DFT results

Within GGA-PBEsol, Cd2ZnO3 (space group C2/m) is found to have an atomic volume of 13.1 A^3/atom.
Within optB88-vdW, monoclinic MoWNbS$_6$ (space group Cm) is found to have an atomic volume of 18.8 A^3/atom.
Within PET-OMAD-S (machine-learned potential), trigonal WHfN$_2$ (space group P$\bar{3}$m1) is found to have an atomic volume of 10.7 A^3/atom.
Within GGA-PBE, monoclinic Ge$_2$SiN$_4$ (space group P2$_1$/m) (under uniaxial strain of +1% in the [001] direction) is found to have a reciprocal of the direction-averaged inverse hole effective mass of 1.565 mₑ, an E$_{strained}$ − E$_{unstrained}$ of 0.850 meV atom⁻¹ and a uniaxial stress (+ tensile, − compressive) of 2.342 GPa.
orthorhombic GaAuBr$_4$ (space group Cmmm) was studied in r²SCAN+rVV10, where its DOS near E$_F$ (about ±0.2 eV) equals 0.146 states/eV per atom.
MgCdW2O8 (space group P2) was studied in PET-OMat-S (machine-learned potential), where its atomic volume equals 12.4 A^3/atom.
Within PET-OMat-S+D3(BJ) (machine-learned potential), Ge5SiN8 (space group R-3m) (-3% biaxial strain in the (0001) plane) is found to have an E$_{strained}$ − E$_{unstrained}$ of 37.38 meV atom⁻¹ and a mean biaxial stress (tension positive) of -21.77 GPa.
Cd10SSe8Te (space group Cm) was studied in HSE06@PBE, where its theoretical energy band gap equals 1.14 eV.
In the lab, unstrained NaMgF3 (Pnma) shows a refractive index of 1.364 (at 589 nm, 298 K, mean refractive index in sodium light). NaMgF3 (space group Pnma) (+1.5% biaxial strain in the (001) plane) was studied in r2SCAN meta-GGA, where its wavenumber of the lowest-lying optical phonon at the Brillouin zone centre (negative if imaginary) equals 98.44 cm-1, its mean electronic dielectric constant ε$_∞$ equals 1.898 and its long-wavelength refractive index n$_∞$ averaged over polarisation directions equals 1.377.
As measured, unstrained BP (adamantine, F-43m) has a band gap of 2.0 eV (300 K). Within r2SCAN meta-GGA, zincblende BP (space group F$\bar{4}$3m) (under uniaxial strain of -4.5% in the [111] direction) is found to have a theoretical energy band gap of 0.84 eV.
Within GGA-PBE, monoclinic GeSiO$_4$ (space group P2$_1$) (sheared by +0.75% between the [001] and [010] axes) is found to have an average nearest-neighbor distance of 1.673 Å, a shortest Ge–neighbor distance in the first coordination shell of 1.754 Å and a first-shell Ge bond distance (max.) of 1.769 Å.
A 2D sheet of Sb$_2$OS$_2$ (uniaxial strain of +1.2% in the sheet plane, transverse to the shortest primitive vector) was studied in PBEsol+D3, where its CBM depth below vacuum equals 3.49 eV.
Within GGA-PBEsol, monoclinic TiNaKO$_3$ (space group C2/c) (under uniaxial strain of -1.5% in the [010] direction) is found to have an atomic volume of 14.1 A^3/atom.
A sheet of MoSSe (-1% biaxial strain in its plane) was studied in GGA-PBE, where its wavenumber of the lowest-lying optical phonon at the Brillouin zone centre (negative if imaginary) equals 201.7 cm-1.
rhombohedral Cd$_2$AsCl (space group R3m) (at 2 GPa) was studied in GGA-PBE, where its crystallographic density D$_x$ equals 4.832 g/cm³, its average nearest-neighbor distance equals 2.607 Å and its average distance from the Cl site to its 4 nearest neighbors equals 2.831 Å.
Within GGA-PBEsol, orthorhombic ZnCdSeTe (space group Pmm2) is found to have a theoretical energy band gap of 0.53 eV.
BiScSe2Te (space group R3m) was studied in DFT-LDA, where its reciprocal of the direction-averaged inverse hole effective mass equals 0.733 mₑ.
Within GGA-PBE, trigonal Ga$_4$Sb$_3$As (space group P3m1) is found to have a ΔH$_f$ of -0.18 eV/atom.
orthorhombic BiPbMnBa (space group Imm2) (under uniaxial strain of +2.4% in the [001] direction) was studied in GGA-PBE, where its magnetic moment per atom equals 0.01 μB per atom.
In the lab, unstrained Co2C (Pnnm) shows a volume of 9.38 Å³/atom (diffraction). Co2C (space group Pnnm) (+3.6% biaxial strain in the (001) plane) was studied in GGA-PBE, where its atomic volume equals 9.5 A^3/atom.
Within GGA-PBE, tetragonal S$_2$MoO$_9$ (space group P4/mmm) (remark: doubtful) is found to have a ΔH$_f$ of -0.40 eV/atom.
hexagonal Sc (space group P6/mmm) was studied in WC, where its DOS near E$_F$ (about ±0.4 eV) equals 1.776 states/eV per atom.
monoclinic PdPtNi$_2$ (space group C2/m) (-2% biaxial strain parallel to (001)) was studied in WC, where its DOS near E$_F$ (about ±0.2 eV) equals 1.449 states/eV per atom, its Fermi-surface average of v$_F$ equals 2.627 10⁵ m/s, its spin polarization near E$_F$ equals -68.26 % and its largest atomic spin magnetic moment equals 0.773 μ_B.
trigonal Sn$_5$SSe$_9$ (space group P3m1) was studied in PBE+D3(BJ), where its atomic volume equals 25.3 A^3/atom.